Simulation summary

Task: estimate the PET-OMAD-S+D3(BJ) (machine-learned potential) result for trigonal In3GaSe4 in P3m1 (remark: without LO-TO splitting).
Answer: highest Γ-point phonon frequency 261 cm-1

Q: What does DFT (r2SCAN) give for α-Sn ([001] axis strained uniaxially by +1.6%) (remark: without LO-TO splitting)?
A: The highest Γ-point phonon frequency is 187 cm-1.
Experiment gives Sn (alpha (diamond cubic), Fd-3m) a highest zone-centre phonon of 196.7 cm⁻¹ (film, 300 K, Raman mapping).

Q: What does GW (G₀W₀@PBEsol) give for Al4P3As in P-4m2?
A: The theoretical smallest direct gap is 2.154 eV.

Task: estimate the hybrid DFT (HSE06) result for tetragonal Hf3ZrS8 in P-4m2.
Answer: theoretical E_g 1.56 eV

Task: estimate the DFT (LDA) result for hexagonal WCrP2Cl2 in P-6m2 (remark: doubtful: it includes the strain energy of another functional's geometry).
Answer: ΔH_f -0.13 eV atom⁻¹

Task: estimate the DFT-PBE result for MgAgAs-type TiPtGe ([001] axis strained uniaxially by +1.6%).
Answer: softest optical mode frequency at q = 0 (negative if unstable) 185.3 cm-1, average ε_∞ 19.97 and static refractive index n(0) averaged over directions 4.469

Q: What does SevenNet-l3i5+D3(BJ) (machine-learned potential) give for monoclinic LiBiCl4 in C2/m?
A: The incompressibility is 14 GPa.

Q: What does rev-vdW-DF2 give for tetragonal MgZnF4 in I41/amd (remark: doubtful)?
A: The directionally averaged hole effective mass (harmonic mean) is 2.442 m₀.